DFT results

Ga4PAs3 (P3m1, no. 156), pressure: 1.5 GPa by GFN1-xTB (tight binding) => cell volume per atom 23.0 Å³ per atom
HgPdO2 (Pmna) by GGA-PBE => cell volume per atom 15.3 Å³ per atom
HfTaN2 (P-6m2), at 8 GPa by rSCAN => cell volume per atom 10.7 Å³ per atom
Er6Fe16Si7 (Fm-3m, no. 225) by GGA-PBE => cell volume per atom 13.8 Å³ per atom
HfTiSi4 (F222, no. 22), ε_[001] = -1%, uniaxial by MACE-MPA-0 (machine-learned potential) => cell volume per atom 15.1 Å³ per atom
GeSc4Te7 (P-3m1) by rev-vdW-DF2 => cell volume per atom 29.2 Å³ per atom
HfZrN2 (P-6m2, no. 187) by MACE-MPA-0 (machine-learned potential) => cell volume per atom 12.0 Å³ per atom
PtNiSi2 (P21), +2% biaxial strain in the (001) plane by GGA-PBEsol => cell volume per atom 13.6 Å³ per atom
Zr2CSi (Pmmn) by MACE-MPA-0 (machine-learned potential) => cell volume per atom 16.0 Å³ per atom
Ni2PCl (P-4m2), +2% biaxial strain in the (001) plane by MACE-MPA-0 (machine-learned potential) => cell volume per atom 17.1 Å³ per atom
BaCaZr2O6 (Amm2, no. 38) by MACE-MPA-0 (machine-learned potential) => cell volume per atom 15.1 Å³ per atom
TaCr2 (P63/mmc), at 10 GPa by SevenNet-l3i5 (machine-learned potential) => cell volume per atom 13.4 Å³ per atom [measured: TaCr2 (P63/mmc) at ambient pressure: volume = 14.11 Å³/atom (diffraction)]
Au2Pb (Fd-3m) by GGA-PBEsol => cell volume per atom 20.9 Å³ per atom [measured: volume = 20.75 Å³/atom (diffraction)]
WMoAl10 (P312) by EAM (force field) => cell volume per atom 17.0 Å³ per atom
Ba2HfZrO6 (Fm-3m, no. 225), ε_biax = +0.5% in the (001) plane by GGA-PBEsol => cell volume per atom 14.6 Å³ per atom
Hf3TiO8 (Pmm2) by DFT-LDA => cell volume per atom 10.3 Å³ per atom